[PBEsol] cubic Al (Fm-3m): bulk resistivity at room temperature = 2.3 uOhm cm; vs measured: resistivity = 2.8 μΩ cm (bulk value)
[r2SCAN] cubic Pt (Fm-3m), (001) biaxial strain, ε = -1.5%: bulk resistivity at room temperature = 9.7 uOhm cm; vs measured: unstrained Pt (Fm-3m): resistivity = 10.7 μΩ cm (printed as conductivity)
[r2SCAN] RuPtAgGa (F-43m): bulk resistivity at room temperature = 20.0 uOhm cm
[PBEsol] trigonal AgRh2Ru (P3m1), fixed RuAgCu2 cell: bulk resistivity at room temperature = 13.3 uOhm cm
[r2SCAN] cubic Al2Lu (Fd-3m), fixed LaAl2 cell: bulk resistivity at room temperature = 27.8 uOhm cm
[PBEsol] tetragonal C3Ti2Zr (I4/mmm): bulk resistivity at room temperature = 21.5 uOhm cm
[PBEsol] alpha-Zr (P63/mmc), external pressure of 6 GPa: bulk resistivity at room temperature = 47.1 uOhm cm; vs measured: Zr (α, hcp, P63/mmc) at ambient pressure: resistivity = 41 μΩ cm (298 K)
[PBEsol] NbTa2CN2 (P-6m2), on the lattice of NbW2CN2: bulk resistivity at room temperature = 16.4 uOhm cm
[PBEsol] A15 AlMo3: bulk resistivity at room temperature = 19.5 uOhm cm; vs measured: resistivity = 45.9 μΩ cm (293 K)
[PBEsol] bcc Nb: bulk resistivity at room temperature = 16.3 uOhm cm; vs measured: resistivity = 12.5 μΩ cm (273.15 K, high purity)
[r2SCAN] B2 ScAg (Pm-3m): bulk resistivity at room temperature = 19.0 uOhm cm
[PBEsol] cubic ReO3 (Pm-3m): bulk resistivity at room temperature = 4.9 uOhm cm; vs measured: resistivity = 6.95 μΩ cm (300 K)
[r2SCAN] fcc Ir (Fm-3m), external pressure of 10 GPa: bulk resistivity at room temperature = 4.1 uOhm cm; vs measured: Ir (Fm-3m) at ambient pressure: resistivity = 5.26 μΩ cm (given as electrical conductivity)
[PBEsol] delta′-NNb, external pressure of 8 GPa: bulk resistivity at room temperature = 13.2 uOhm cm; vs measured: NNb (fcc, Fm-3m) at ambient pressure: resistivity = 78 μΩ cm
[r2SCAN] hexagonal N3TiW2 (P-6m2): bulk resistivity at room temperature = 41.6 uOhm cm
[PBEsol] ZrOs (Pm-3m): bulk resistivity at room temperature = 4.1 uOhm cm
[PBEsol] tetragonal AlCoRhTa (P4mm): bulk resistivity at room temperature = 18.3 uOhm cm
[PBEsol] rhombohedral Nb3Ta2 (R-3m), fixed Ta2Mo3 cell: bulk resistivity at room temperature = 14.4 uOhm cm
[r2SCAN] cubic Sn3Y (Pm-3m), fixed YIn3 cell: bulk resistivity at room temperature = 20.7 uOhm cm
[PBEsol] C15 Mo2Zr (Fd-3m), external pressure of 2.5 GPa: bulk resistivity at room temperature = 12.5 uOhm cm
[r2SCAN] hexagonal MoN2Zr (P-6m2): bulk resistivity at room temperature = 73.7 uOhm cm
[r2SCAN] Ti (Fm-3m): bulk resistivity at room temperature = 39.8 uOhm cm; vs measured: Ti (hexagonal): resistivity = 42 μΩ cm (ideal (bulk) value)
[PBEsol] hexagonal N3VW2 (P-6m2), fixed Nb2VN3 cell (remark: doubtful): bulk resistivity at room temperature = 23.7 uOhm cm
[PBEsol] cubic Laves phase HfW2, under uniaxial strain of +0.5% in the [111] direction: bulk resistivity at room temperature = 11.1 uOhm cm